Calculated properties

TiPt2S3Se3 (P3m1) (+1.6% biaxial strain in the (0001) plane) was studied in DFT (LDA) (remark: doubtful: the gap is so narrow that the bands may be crossed or inverted), where its theoretical E$_{g}$^dir equals 0.213 eV.
Within hybrid DFT (HSE06), M'-type LuTaO$_{4}$ is found to have a theoretical E$_{g}$^dir of 6.025 eV.
Within DFT (PBEsol), ordered PbHf$_{0.6}$Ti$_{0.4}$O$_{3}$ (R3m) (at 10 GPa) is found to have a theoretical E$_{g}$^dir of 2.567 eV.
ordered Ga$_{0.2}$Al$_{0.8}$As$_{0.4}$Sb$_{0.6}$ (I$\bar{4}$m2) (biaxially strained by -1.5% in the (001) plane) was studied in hybrid DFT (HSE06), where its theoretical E$_{g}$^dir equals 1.705 eV, its energy relative to the unstrained structure equals 3.966 meV/atom and its average in-plane normal stress (+ tensile, − compressive) equals -1.560 GPa.
Within hybrid DFT (HSE06), Na4CsH5 (R-3m) is found to have a theoretical E$_{g}$^dir of 3.175 eV.
SeOH$_{2}$ (Pca2$_{1}$) (at 3 GPa) was studied in HSE06+D3, where its theoretical E$_{g}$^dir equals 3.244 eV.
ordered Mg$_{0.25}$Cd$_{0.5}$Zn$_{0.25}$Te (P$\bar{4}$2m) was studied in DFT (PBEsol), where its theoretical E$_{g}$^dir equals 1.121 eV.
Cs$_{3}$K$_{2}$AuSb$_{2}$ (R$\bar{3}$m) was studied in SCAN, where its theoretical E$_{g}$^dir equals 1.689 eV.
Within DFT (PBEsol), Cd$_{6}$S$_{5}$Se (C222) is found to have a theoretical E$_{g}$^dir of 0.902 eV.
Li$_{4}$OBr$_{2}$ (I4/mmm) (biaxially strained by +2% in the (110) plane) was studied in hybrid DFT (HSE06), where its theoretical E$_{g}$^dir equals 6.031 eV and its reciprocal of the direction-averaged inverse hole effective mass equals 2.060 m₀.
In experiments on unstrained ZnSnO3 (R-3), the band gap is 3.7 eV (powder, optical absorption). Within PBE0@PBE, ilmenite-type ZnSnO3 (R-3) (-1% uniaxial strain along [0001]) is found to have a theoretical E$_{g}$^dir of 4.173 eV.
As measured, Na4MgSi2Se6 (C2) has a band gap of 2.85 eV (UV-vis-NIR diffuse reflectance). Na$_{4}$MgSi$_{2}$Se$_{6}$ (C2) was studied in DFT (r2SCAN), where its theoretical E$_{g}$^dir equals 3.375 eV.